DFT results

trigonal BaLaZn2Ge2 (No. 164) by SevenNet-l3i5 (machine-learned potential) → ΔHf -0.6 eV per atom
trigonal Ni2In3 (No. 164) by DFT (r2SCAN) → ΔHf -0.2 eV per atom [lab value: formation enthalpy -103.6 kJ/mol (298.15 K, experimental value quoted from Schmid)]
rhombohedral Sc3In3YN7 (No. 160) by r2SCAN+rVV10 (remark: doubtful: it includes the strain energy of another functional's geometry) → ΔHf -1.2 eV per atom
tetragonal AgY2ScC (No. 123) by r2SCAN+SOC → atomic volume 22 Å³ per atom
KRbH2F4 (I422) by vdW-DF2 → min. optical phonon freq. at Γ (imag. as negative) 93.33 cm-1
rhombohedral KMg2Cd2P3 (No. 166) by DFT (PBEsol) (remark: doubtful) → ε∞ (isotropic average) 9.107, directionally averaged long-wavelength refractive index 3.018
tetragonal Mg2SiSn (No. 139) by DFT (r2SCAN) → average DOS within approximately ±0.2 eV of the Fermi level 0.328 states/eV per atom, avg. Fermi velocity vF 11.68 10⁵ m/s, direction-averaged Drude plasma frequency 9.085 eV, in-plane Drude plasma frequency 9.832 eV, ωp ∥ c 7.369 eV, ρ0λ averaged over transport directions 8.516 10⁻¹⁶ Ω m²
rhombohedral CaCd2Zn2Te5 (No. 160), +0.75% uniaxial strain along [0001] by PET-MAD-S 1.6 (machine-learned potential) (remark: without LO-TO splitting) → maximum zone-center phonon frequency (no LO-TO splitting) 233 cm-1
orthorhombic WTaNbMo3 (No. 35) by rev-vdW-DF2 → ΔHf -0.1 eV per atom
trigonal ZrTiSnS6 (No. 156), +1% uniaxial strain along [11-20] by PET-OMAD-S+D3(BJ) (machine-learned potential) (remark: without LO-TO splitting) → maximum zone-center phonon frequency (no LO-TO splitting) 369 cm-1
Ag2CdGeS4 (I-42m), +2% uniaxial strain along [100] by DFT (r2SCAN) → E_strain 0.827 meV per atom, uniaxial stress σ (positive in tension) 0.590 GPa
monoclinic Lu4Te3S3 (No. 6) by PET-MAD-S 1.6 (machine-learned potential) → atomic volume 29 Å³ per atom
monoclinic Pb2ZrTiO6 (lead zirconate titanate 50/50) (No. 6) by DFT (PBEsol) → Debye temperature ΘD from the average sound velocity 257.8 K
orthorhombic Sr2HfSe4 (No. 55) by SevenNet-l3i5+D3(BJ) (machine-learned potential) → VRH shear modulus G 22.15 GPa, VRH Young's modulus 58.01 GPa, ν (Hill average) 0.310, aggregate compressional wave velocity VP 3.749 km s⁻¹, isotropic aggregate VS 1.968 km s⁻¹, Debye temperature ΘD from the average sound velocity 216.4 K
tetragonal Li2ZnGeTe4 (No. 82) by PBEsol+D3(BJ) → directional harmonic mean hole mass ⟨1/mh*⟩⁻¹ 0.312 m_0
ScInW2O8 (P-3m1) by hybrid DFT (HSE06) → calculated direct gap Eg,dir 4.965 eV
Ni6In2C (Fm-3m) by hybrid DFT (HSE06) → ν (Hill average) 0.384, aggregate compressional wave velocity VP 4.923 km s⁻¹, isotropic aggregate VS 2.133 km s⁻¹, Debye temperature ΘD from the average sound velocity 314.9 K
hexagonal KO (dipotassium peroxide) (No. 194) by DFT (PBEsol) → static dielectric constant 9
triclinic ZnCdN12 (No. 1) by PET-MAD-S 1.6 (machine-learned potential) → VRH shear modulus G 7.39 GPa, VRH Young's modulus 19.35 GPa, maximum zone-centre phonon frequency ω_max of the modelled cell 2195 cm-1, ν (Hill average) 0.308, aggregate compressional wave velocity VP 3.148 km s⁻¹, isotropic aggregate VS 1.657 km s⁻¹
cubic V6GeSn (No. 200) by PET-OMat-S (machine-learned potential) → aggregate compressional wave velocity VP 5.307 km s⁻¹, isotropic aggregate VS 2.284 km s⁻¹, Debye temperature ΘD from the average sound velocity 315.6 K
orthorhombic-I HfO2 (Pbca) by DFT (r2SCAN) → calculated electronic band gap 4.8 eV [lab value: HfO2 (monoclinic, P21/c): band gap 5.7 eV]
rhombohedral CdCN2 (cadmium carbodiimide) (No. 166), +1.2% shear strain between [11-20] and [1-100] by DFT (r2SCAN) → calculated direct gap Eg,dir 2.775 eV
monoclinic KNaSb2O4 (No. 5) by DFT (r2SCAN) → average distance from K to its 6 nearest neighbors 2.821 angstrom, average distance from Na to its 6 nearest neighbors 2.716 angstrom
orthorhombic Al3P2As (No. 21), at 3 GPa by r2SCAN0 → calculated electronic band gap 2.8 eV